Within r²SCAN+rVV10, Bi2SnTe4 in R-3m is found to have a calculated least direct gap of 0.71 eV.
Ba2ZrTiO6 in Fm-3m was studied in r²SCAN, where its calculated least direct gap equals 2.81 eV.
monoclinic Be4IBrF6 in Cm was studied in r²SCAN, where its calculated least direct gap equals 5.34 eV.
Measurements on Bi2Se3 (tetradymite, R-3m) find a band gap of 0.27 eV (298 K). guanajuatite (bismuth selenide) was studied in HSE06, where its calculated least direct gap equals 1.53 eV and its calculated band gap with spin-orbit coupling equals 0.99 eV.
Within HSE06, tetragonal Ta3Ca4KS12 in I-42d is found to have a calculated least direct gap of 3.37 eV.
monoclinic mercurous sulfate in C2/c was studied in HSE06, where its calculated least direct gap equals 4.21 eV.
Within HSE06, tetragonal Hg6PF9Te4 in I4/m is found to have a calculated least direct gap of 3.11 eV.
Within HSE06, KSnBr3 in R-3 is found to have a calculated least direct gap of 3.83 eV.
rhombohedral PbMg2Xe in R-3m was studied in r²SCAN, where its calculated least direct gap equals 0.49 eV.
Within r²SCAN, tetragonal rubidium hexafluorobismuthate in P4_2/m is found to have a calculated least direct gap of 4.04 eV.
Within HSE06, beta-platinum(II) iodide is found to have a calculated least direct gap of 2.09 eV.
hexagonal ZnCaPCl in P6_3mc was studied in HSE06, where its calculated least direct gap equals 3.00 eV, its density equals 3.10 g/cm³ and its energy above competing phases equals 102 meV/atom.
Within HSE06, monoclinic YBr4O3Cl in Pc is found to have a calculated least direct gap of 2.99 eV.
Within HSE06, monoclinic octalithium stannate in Cm is found to have a calculated least direct gap of 4.12 eV, a density of 3.01 g/cm³ and an energy above competing phases of 84 meV/atom.
Hg2S2O7 in C2/c was studied in HSE06, where its calculated least direct gap equals 4.27 eV.
Within r²SCAN, monoclinic germylrubidium in P2_1/m is found to have a calculated least direct gap of 2.93 eV.
orthorhombic ScZnKSe3 in Cmcm was studied in HSE06, where its calculated least direct gap equals 2.66 eV.
monoclinic potassium tritelluride in C2/c was studied in r²SCAN, where its calculated least direct gap equals 0.99 eV.
Within HSE06, MnSiP2 in I-42d is found to have a calculated least direct gap of 2.28 eV.
Measurements on SnS2 (P-3m1) find a smallest direct gap of 2.88 eV (optical measurement). 4H-tin disulfide was studied in HSE06, where its calculated least direct gap equals 2.39 eV.
tetragonal TiGaLiO4 in P4_122 was studied in HSE06, where its calculated least direct gap equals 4.36 eV.
monoclinic CuAlS2O8 in C2/m was studied in r²SCAN, where its calculated least direct gap equals 3.39 eV.
triclinic Ag2TmAsS4 in P1 was studied in HSE06 (remark: 4f levels left out), where its calculated least direct gap equals 1.66 eV.
Within HSE06, orthorhombic Pt3K2Te4 in Fmmm is found to have a calculated least direct gap of 1.43 eV.
Within HSE06, monoclinic B8S15 in Cm is found to have a calculated least direct gap of 3.41 eV.
Within optB88-vdW, orthorhombic GeBrCl in Pmn2_1 is found to have a calculated least direct gap of 2.25 eV.
In the lab, ZnGeAs2 (I-42d) shows a band gap of 1.15 eV and a density of 5.32 g/cm³ (chalcopyrite). Within HSE06, chalcopyrite zinc germanium arsenide in I-42d is found to have a calculated least direct gap of 0.98 eV, a density of 5.25 g/cm³ and an energy above competing phases of -55 meV/atom.
tetragonal AgCsO in I4/mmm was studied in HSE06, where its calculated least direct gap equals 2.76 eV.
Within HSE06, orthorhombic HgCu3TeI3 in C222_1 is found to have a calculated least direct gap of 1.81 eV.
orthorhombic Ta2BaS4 in P222_1 was studied in HSE06, where its calculated least direct gap equals 1.01 eV and its calculated band gap with spin-orbit coupling equals 0.91 eV.
trigonal BiLi2SBr3 in P3m1 was studied in r²SCAN+D4, where its calculated least direct gap equals 1.99 eV.
Measurements on Mg2Sn (Fm-3m) find a smallest direct gap of 1.2 eV and a density of 3.57 g/cm³ (antifluorite). antifluorite magnesium stannide in Fm-3m was studied in HSE06, where its calculated least direct gap equals 2.05 eV, its density equals 3.60 g/cm³ and its energy above competing phases equals -47 meV/atom.